Calculated properties

| Formula | Symmetry | System | Theory | Result | experiment |
|---|---|---|---|---|---|
| Li2Mg2Mn3As4 | I-42m | transition: Néel | r²SCAN linear response, mean field | Néel temperature in the mean-field approximation (linear response) 903 K | - |
| Lu<sub>3</sub>Ni<sub>2</sub>O<sub>9</sub>Ta | P2<sub>1</sub>2<sub>1</sub>2<sub>1</sub> | - | r²SCAN+U | atomic volume 11 A^3/atom | - |
| SrMg5N4 | P-3m1 | - | HSE | theoretical band gap E<sub>g</sub> 2.7 eV | - |
| GaLiO<sub>4</sub>V | C2/c | - | r²SCAN+U | total magnetic moment per atom 0.0 μ_B/atom | - |
| AuCs<sub>2</sub>Sb | Cmcm | - | r²SCAN | atomic volume 43 A^3/atom | - |
| CoO<sub>3</sub>Sr | P4/mmm | - | r²SCAN+U | atomic volume 11 A^3/atom | CoO3Sr (Pm-3m): volume = 11.23 Å³/atom (diffraction) |
| Ag2CO3 | P21/m | - | HSE | theoretical band gap E<sub>g</sub> 1.9 eV | band gap = 2.5 eV (monoclinic) |
| B<sub>4</sub>Sc<sub>3</sub>Sn | Pmmm | - | GGA-PBE | total magnetic moment per atom 0.0 μ_B/atom | - |